Calculated properties

With RPBE, we obtain for HfZrTi2Si4 (space group Pm) a D(E) averaged from about 0.2 eV below to about 0.2 eV above EF of 0.297 states/eV per atom.
With DFT-PBE, we obtain for Hf4TiC2N3 (space group R3m) (-1.5% uniaxial strain along [0001]) a D(E) averaged from about 0.2 eV below to about 0.2 eV above EF of 0.249 states/eV per atom.
With DFT-PBEsol, we obtain for bcc In a D(E) averaged from about 0.2 eV below to about 0.2 eV above EF of 0.447 states/eV per atom, an average Fermi velocity of 15.28 10⁵ m/s, a single-crystal elastic constant C11 of 43.69 GPa, a single-crystal elastic constant C12 of 45.42 GPa and a single-crystal elastic constant C44 of 11.60 GPa.
With WC, we obtain for rock-salt InN (space group Fm-3m) (remark: doubtful) a D(E) averaged from about 0.2 eV below to about 0.2 eV above EF of 0.012 states/eV per atom.
Calculations on YPt2CdP (space group P4/nmm) (on the lattice of YPt2InP) with DFT-r2SCAN yield a D(E) averaged from about 0.2 eV below to about 0.2 eV above EF of 0.450 states/eV per atom.
Calculations on NbCr2Si6 (space group C222) (+1% biaxial strain in the (001) plane) with DFT-PBE yield a D(E) averaged from about 0.2 eV below to about 0.2 eV above EF of 0.436 states/eV per atom, an E_strain of 2.859 meV atom⁻¹ and a ⟨σ∥⟩ (tension positive) of 3.676 GPa.
Calculations on Sn5GePb4 (space group Imm2) with DFT (LDA) yield a D(E) averaged from about 0.2 eV below to about 0.2 eV above EF of 0.157 states/eV per atom.
Calculations on nisbite (NiSb2) (+1.6% biaxial strain in the (010) plane, other dimensions held) with DFT-r2SCAN yield a D(E) averaged from about 0.2 eV below to about 0.2 eV above EF of 0.395 states/eV per atom, an E_strain of 7.413 meV atom⁻¹ and a ⟨σ∥⟩ (tension positive) of 3.344 GPa.
Calculations on AgZr2 (space group I4/mmm) with WC yield a D(E) averaged from about 0.2 eV below to about 0.2 eV above EF of 0.625 states/eV per atom.
With DFT-r2SCAN, we obtain for L10 FePd (space group P4/mmm) a D(E) averaged from about 0.2 eV below to about 0.2 eV above EF of 0.580 states/eV per atom, an average Fermi velocity of 5.480 10⁵ m/s, a spin polarization around the Fermi energy of -54.59 % and a highest spin magnetic moment among all atomic sites of 3.160 μB. Measurements on it find an ordered moment of 3.01 μB (for Fe, extrapolated from room temperature to 0 K, by neutron diffraction).
Calculations on a sheet of FeCrO4 with WC yield a D(E) averaged from about 0.2 eV below to about 0.2 eV above EF of 1.054 states/eV per atom, a spin polarization around the Fermi energy of -20.93 % and a highest spin magnetic moment among all atomic sites of 1.824 μB.
Calculations on TiCu (space group R-3m) with DFT-PBE yield a D(E) averaged from about 0.2 eV below to about 0.2 eV above EF of 1.083 states/eV per atom and an average Fermi velocity of 3.451 10⁵ m/s.
With r2SCAN+D3(BJ)-ATM, we obtain for beta-Nb2N (+2.4% biaxial strain in the (0001) plane, other dimensions held) a D(E) averaged from about 0.2 eV below to about 0.2 eV above EF of 0.386 states/eV per atom.
Calculations on CuBiSe2 (space group P3m1) with DFT-r2SCAN yield a D(E) averaged from about 0.2 eV below to about 0.2 eV above EF of 0.416 states/eV per atom.
Calculations on ThAu (space group Cmcm) (+1.5% biaxial strain in the (001) plane) with rVV10+SOC yield a D(E) averaged from about 0.2 eV below to about 0.2 eV above EF of 1.100 states/eV per atom and an average Fermi velocity of 3.014 10⁵ m/s.
Calculations on ScTaVCo (space group P4mm) (on the lattice of ScTaMnCo) with DFT-PBE yield a D(E) averaged from about 0.2 eV below to about 0.2 eV above EF of 1.186 states/eV per atom, an average Fermi velocity of 2.266 10⁵ m/s, a spin polarization around the Fermi energy of -13.19 % and a highest spin magnetic moment among all atomic sites of 0.901 μB.